First-principles data

When TiMoS4 [P-6m2] is calculated with DFT-PBEsol (remark: doubtful), the density of states within about 0.4 eV of the Fermi level is 0.215 states/eV per atom.
We ran LAK on Cu substituting for Zn in MoSi2-type Ti2Zn [I4/mmm] (1 in 9) and found that its density of states within about 0.4 eV of the Fermi level is 0.713 states/eV per atom.
When an arsenic dopant on a tellurium site (site 1 of 2) in MoSeTe [Pmn2_1] (25% As) is calculated with DFT (LDA), the density of states within about 0.4 eV of the Fermi level is 0.366 states/eV per atom.
When zirconium titanium silicide (ZrTi3Si4) [Pm] (under -2.4% of biaxial strain in the (100) plane (on the ordered crystal's own axes)) is calculated with r2SCAN+D3(BJ), the density of states within about 0.4 eV of the Fermi level is 0.344 states/eV per atom.
We ran DFT-PBEsol on an iron dopant on a ruthenium site in Heusler TiAlRu2 (1 in 16) (remark: doubtful: the average over energy may be far from the value at the Fermi level itself, and can even change the other way) and found that its density of states within about 0.4 eV of the Fermi level is 0.721 states/eV per atom.
When Cu substituting for Pt in Mg2PtSi [P63/mmc] (1 in 8) is calculated with DFT-r2SCAN, the density of states within about 0.4 eV of the Fermi level is 0.225 states/eV per atom.
When PbSi2Ge3 [Imm2] is calculated with DFT-PBE, the density of states within about 0.4 eV of the Fermi level is 0.096 states/eV per atom.
When tantalum molybdenum sulfide (TaMoS4) [Pmmn] is calculated with optB88-vdW, the density of states within about 0.4 eV of the Fermi level is 0.421 states/eV per atom.
When a neutral C vacancy in Nb2C [Pnma] (24-atom cell) is calculated with DFT-PBEsol, the density of states within about 0.4 eV of the Fermi level is 0.601 states/eV per atom.
When an arsenic dopant on a tin site in GeSiCSn [P3m1] (1 in 9) is calculated with PBE+D3(BJ), the density of states within about 0.4 eV of the Fermi level is 0.120 states/eV per atom.
We ran AM05 on an iron dopant on a cobalt site in cobalt silicide (Co3Si) [P6_3/mmc] (1 in 18) and found that its density of states within about 0.4 eV of the Fermi level is 1.338 states/eV per atom, its spin polarisation near the Fermi level is -4.36 %, its net spin moment of the cell is 2.927 μB and its largest spin moment on one atom is 1.801 μB.
We ran DFT-PBEsol on FeNbSe4 [P-6m2] and found that its density of states within about 0.4 eV of the Fermi level is 0.608 states/eV per atom, its spin polarisation near the Fermi level is -5.14 % and its largest spin moment on one atom is 2.044 μB.
When a neutral selenium vacancy defect in TaNbS2Se2 [P-6m2] (24-atom cell) is calculated with DFT-PBEsol (remark: doubtful), the density of states within about 0.4 eV of the Fermi level is 0.527 states/eV per atom.
When a neutral Ce vacancy in CeNiAs [P63/mmc] (24-atom cell) is calculated with DFT-PBE (remark: doubtful), the density of states within about 0.4 eV of the Fermi level is 1.461 states/eV per atom and the spin polarisation near the Fermi level is 48.75 %.
When a cadmium dopant on a gallium site (next to 4 N) in Ga4N2PAs [P3m1] (6.25% Cd) is calculated with optB86b-vdW (remark: doubtful), the density of states within about 0.4 eV of the Fermi level is 0.082 states/eV per atom.
When a germanium dopant on an aluminum site (next to 6 Al and 6 Ti) in titanium tungsten aluminum carbide (Ti2W2AlC3) [P3m1] (16.7% Ge) is calculated with r2SCAN+rVV10, the density of states within about 0.4 eV of the Fermi level is 0.296 states/eV per atom.
We ran DFT-PBE on Co2B [I4/mcm] and found that its density of states within about 0.4 eV of the Fermi level is 1.048 states/eV per atom, its spin polarisation near the Fermi level is -51.16 % and its largest spin moment on one atom is 1.047 μB. Experiment gives it an ordered moment of 0.81 μB (single crystal, for Co, magnetometry).
We ran DFT-r2SCAN on a gallium dopant on a germanium site in HfTiSiGe [Pmmm] (25% Ga) and found that its density of states within about 0.4 eV of the Fermi level is 0.489 states/eV per atom.
We ran DFT-PBE on a vanadium dopant on a zirconium site (site 1 of 2) in HfNbZr2Ti2N6 [Pm] (1 in 4) and found that its density of states within about 0.4 eV of the Fermi level is 0.425 states/eV per atom, its spin polarisation near the Fermi level is 3.53 %, its net spin moment of the cell is 1.141 μB and its largest spin moment on one atom is 1.474 μB.
When an aluminum dopant on a carbon site (site 1 of 2) in CSi3 [P3m1] (1 in 8) is calculated with GFN1-xTB (tight binding), the density of states within about 0.4 eV of the Fermi level is 0.164 states/eV per atom.
When Ti6CSi2 [P-62m] is calculated with DFT-PBEsol, the density of states within about 0.4 eV of the Fermi level is 0.562 states/eV per atom.
When anti-CdI2-type Ti2O is calculated with PBE+U, the density of states within about 0.4 eV of the Fermi level is 0.403 states/eV per atom.
We ran DFT-PBEsol on a barium dopant on a lanthanum site in lanthanum iridium germanide (LaIr3Ge2) [P6/mmm] (1 in 6) (remark: doubtful: the average over energy may be far from the value at the Fermi level itself, and can even change the other way) and found that its density of states within about 0.4 eV of the Fermi level is 0.361 states/eV per atom.
When a nitrogen dopant on a boron site in lanthanum boride (LaB12) [Fm-3m] (8.33% N) is calculated with DFT-PBE, the density of states within about 0.4 eV of the Fermi level is 0.113 states/eV per atom.
When the Rb-Au-In compound RbAu4In2 [I4/mcm] is calculated with DFT-PBEsol (remark: doubtful), the density of states within about 0.4 eV of the Fermi level is 0.322 states/eV per atom.
We ran SCAN on a neutral carbon interstitial in hafnium titanium nitride (Hf3TiN4) [I4/mmm] (32-atom cell) and found that its density of states within about 0.4 eV of the Fermi level is 0.313 states/eV per atom.
We ran AM05 on a neutral carbon interstitial in hafnium zirconium nitride (Hf4ZrN5) [R-3m] (30-atom cell) and found that its density of states within about 0.4 eV of the Fermi level is 0.275 states/eV per atom.
When Ti substituting for Ta in ZrTaC2 [P4/mmm] (under -1.6% of biaxial strain in the (001) plane, 1 in 8) is calculated with DFT-PBE, the density of states within about 0.4 eV of the Fermi level is 0.254 states/eV per atom.
We ran DFT-PBEsol on LaPt2Si [R-3m] and found that its density of states within about 0.4 eV of the Fermi level is 0.492 states/eV per atom.
We ran DFT-PBEsol on a silicon dopant on a phosphorus site in rock-salt ScP [Fm-3m] (1 in 16) and found that its density of states within about 0.4 eV of the Fermi level is 0.203 states/eV per atom.
When a cobalt dopant on an iron site in Fe-Pt-Ni compound FePtNi [P3m1] (under -1% of biaxial strain in the (0001) plane, 25% Co) is calculated with RPBE, the density of states within about 0.4 eV of the Fermi level is 0.935 states/eV per atom, the spin polarisation near the Fermi level is -59.23 %, the net spin moment of the cell is 14.2 μB and the largest spin moment on one atom is 2.875 μB.
We ran PBE+D3(BJ) on an arsenic dopant on a sulfur site (next to 3 Nb) in niobium molybdenum sulfide (NbMoS4) [P-6m2] (1 in 16) and found that its density of states within about 0.4 eV of the Fermi level is 0.404 states/eV per atom.